DFT results

Cu₂S₃Si in No. 44, -1.5% biaxial strain parallel to (010)
functional: r²SCAN
cell volume per atom: 17.1 Å3/atom

AlNiSc₂ in No. 123
functional: DFT-LDA
cell volume per atom: 16.4 Å3/atom

NbSb₂Sn₂Zr in No. 99
functional: PET-OMat-S (machine-learned potential)
cell volume per atom: 23.2 Å3/atom

GaLiMgO₃ in No. 44
functional: GGA-PBEsol
cell volume per atom: 8.9 Å3/atom

BiInS₃ in No. 11
functional: PET-OMat-S (machine-learned potential)
cell volume per atom: 26.5 Å3/atom

BaCa₂O₃ in No. 71
functional: r²SCAN
cell volume per atom: 17.0 Å3/atom

Cu₂Pt₃ in No. 164
functional: HSE
cell volume per atom: 14.0 Å3/atom

NiPdPt₈ in No. 83, +1.6% biaxial strain parallel to (001)
functional: r²SCAN
cell volume per atom: 15.0 Å3/atom

Cu3As2O8 in P-1
functional: MACE-MPA-0 (machine-learned potential)
remark: not the ground state
cell volume per atom: 13.2 Å3/atom
measured: Cu3As2O8 (P21/c): volume 11.89 Å³/atom (diffraction)

O₈SiSn₆ in No. 216
functional: GGA-PBEsol
cell volume per atom: 18.2 Å3/atom
measured: O8SiSn6 (P63mc): volume 18.77 Å³/atom (diffraction)

Co₂TeY₂ in No. 187
functional: HSE
remark: doubtful
cell volume per atom: 22.7 Å3/atom

AlRu₅ in No. 187
functional: r²SCAN+rVV10
cell volume per atom: 13.5 Å3/atom

V2CGe in P63/mmc
functional: DFT-LDA
cell volume per atom: 11.4 Å3/atom

CaPd2Sn in R-3m
functional: r²SCAN
cell volume per atom: 21.3 Å3/atom

Al₃RhRu₂ in No. 65
functional: HSE
cell volume per atom: 13.1 Å3/atom

tungstenite (S₂W) in No. 194
functional: GFN1-xTB (tight binding)
remark: doubtful: it relaxed to a cell whose proportions differ from the given one's by over 8%
cell volume per atom: 17.1 Å3/atom
measured: volume 17.68 Å³/atom (diffraction)

O₂W in No. 225
functional: DFT-LDA
cell volume per atom: 9.4 Å3/atom
measured: O2W (P21/c): volume 11.09 Å³/atom (diffraction)

Co₅Pd in No. 164, at 15 GPa
functional: CHGNet 0.3.0 (machine-learned potential)
cell volume per atom: 10.9 Å3/atom

Au2GeSSe2 in Imm2
functional: HSEsol
cell volume per atom: 23.2 Å3/atom

CGaNb₂ in No. 160
functional: GGA-PBEsol
cell volume per atom: 14.1 Å3/atom

BaSi₂ in No. 191
functional: MACE-MPA-0 (machine-learned potential)
cell volume per atom: 25.7 Å3/atom
measured: volume 26.87 Å³/atom (diffraction)

Ag2GaBSe3S in P1
functional: GGA-PBEsol
cell volume per atom: 20.4 Å3/atom

Ga₂GeO₅ in No. 63
functional: HSE
cell volume per atom: 10.7 Å3/atom

Ag₅Al in No. 123
functional: PET-MAD-S 1.6 (machine-learned potential)
cell volume per atom: 17.0 Å3/atom

CuZr₄ in No. 139
functional: GGA-PBEsol
cell volume per atom: 20.0 Å3/atom

Ba3In2WO9 in P-3m1
functional: r²SCAN
cell volume per atom: 14.5 Å3/atom

AsCs₂Mg₂P in No. 99
functional: mBEEF
cell volume per atom: 31.0 Å3/atom

PbGeO4 in P-421m
functional: r²SCAN+rVV10
cell volume per atom: 11.4 Å3/atom

CaCuGeH in No. 129
functional: BEEF-vdW
cell volume per atom: 16.4 Å3/atom

AlAs₃In₃Sb in No. 8
functional: optPBE-vdW
cell volume per atom: 29.9 Å3/atom

ordered Ta₀.₅Nb₂.₅Ru in No. 139
functional: HSE
cell volume per atom: 16.7 Å3/atom

B8 BaO, -2% biaxial strain parallel to (10-10)
functional: GGA-PBEsol
cell volume per atom: 19.4 Å3/atom